DFT results

The (100) surface of Cu3Ti2Ta2O12 (space group Pn-3) was studied in r²SCAN+U, where its ionization potential equals 6.6 eV.
Within DFT-r2SCAN, MnFeSb (manganese iron antimonide) (space group P4/nmm) is found to have a bulk elastic modulus of 80 GPa.
Within DFT-r2SCAN, a (001) slab of Ba$_5$Hg$_3$O (barium mercury oxide) (space group P4/nmm) (remark: on the BaO side of (001), with the saddle 0.37 eV below the gas) is found to have an energy barrier for dissociating gaseous NH$_3$ on the surface (r²SCAN) of 0.00 eV.
A neutral Cu vacancy in Na2BaCuGaSi3 (space group Pmn21) (Cu-rich) was studied in DFT-r2SCAN, where its ΔE$_f$ equals 1.1 eV.
Al$_2$SbAs (space group Pmn2$_1$) (start: r²SCAN) was studied in G₀W₀@r²SCAN, where its smallest vertical quasi-particle gap at the G₀W₀ level with an r²SCAN reference equals 1.67 eV and its energy of the minimum direct gap above E$_g$ in r²SCAN-based G₀W₀ equals 0.00 eV.
Within DFT-r2SCAN, a neutral N vacancy in TiRe5N3 (space group P63mc) is found to have a net magnetic moment of the vacancy supercell relative to the pristine supercell of 0.00 μB.
Within DFT-r2SCAN, Ta$_3$W$_2$Ni$_4$ intermetallic (space group P4/mmm) is found to have an average formation energy E$_f$ for a vacancy set of 2.89 eV.
SiP$_2$O$_7$ (space group P6$_3$/m) was studied in r²SCAN+rVV10, where its atomic volume equals 11 Å³/atom. Experimentally, SiP2O7 (P21/c) has a volume of 11.01 Å³/atom (diffraction).
Within DFT-r2SCAN, Ti$_5$Ni$_2$Cd$_2$ intermetallic (space group I4/mmm) (remark: the magnetic order is undecided) is found to have a largest site-resolved magnetic moment of 0.58 μB, a magnetization of 0.09 T, an absolute spin polarisation at the Fermi level of 3 % and an E(lowest non-FM order) − E(FM) of 0.6 meV per magnetic atom.
GaBr (gallium bromide) (space group Cmcm) was studied in r²SCAN+rVV10, where its magnetic moment equals 0.0 μB per atom.
NdAlO$_3$ (neodymium aluminum oxide) (space group Cmcm) was studied in DFT-HSE06 (remark: 4f levels left out), where its calculated energy gap equals 5.8 eV.
Within DFT-r2SCAN, PrNi$_5$ intermetallic (space group P6/mmm) is found to have a heat of formation of -0.2 eV/atom. As measured, it has a formation enthalpy of -160.6 kJ/mol, or -0.2774 eV/atom (CaCu5 type).